Simulation summary

At the EAM (force field) level, TaW3 (space group Immm) (remark: without LO-TO splitting) shows a highest zone-center phonon frequency of 219 cm-1.
According to DFT (PBEsol), In7P2As4Sb (space group R3m) (remark: without LO-TO splitting) has a highest zone-center phonon frequency of 308 cm-1.
At the DFT (r2SCAN) level, rock-salt CdS (space group Fm-3m) (+4.5% uniaxial strain along [001], other dimensions held) (remark: without LO-TO splitting) shows a highest zone-center phonon frequency of 141 cm-1. Experiment gives CdS (F-43m) a highest zone-centre phonon of 246 cm⁻¹ (film, 4.1 nm, 100 K, in situ resonant Raman).
According to DFT (r2SCAN), Nb4Cu intermetallic (space group Fmmm) (remark: without LO-TO splitting) has a highest zone-center phonon frequency of 222 cm-1.
According to DFT (PBEsol), RbBeCl3 (rubidium beryllium chloride) (space group Cmc2_1) (+0.8% uniaxial deformation along [001]) (remark: without LO-TO splitting) has a highest zone-center phonon frequency of 625 cm-1.
At the DFT (PBEsol) level, Ga3In2S2 (gallium indium sulfide) (space group R-3m) (remark: without LO-TO splitting) shows a highest zone-center phonon frequency of 212 cm-1.
At the DFT (LDA) level, Cd4Bi2O (cadmium bismuth oxide) (space group I4/mmm) (remark: without LO-TO splitting) shows a highest zone-center phonon frequency of 281 cm-1.
At the hybrid DFT (HSE06) level, Zr4RuCu intermetallic (space group Cmmm) ((100)-plane biaxial strain: +1%) (remark: without LO-TO splitting) shows a highest zone-center phonon frequency of 230 cm-1.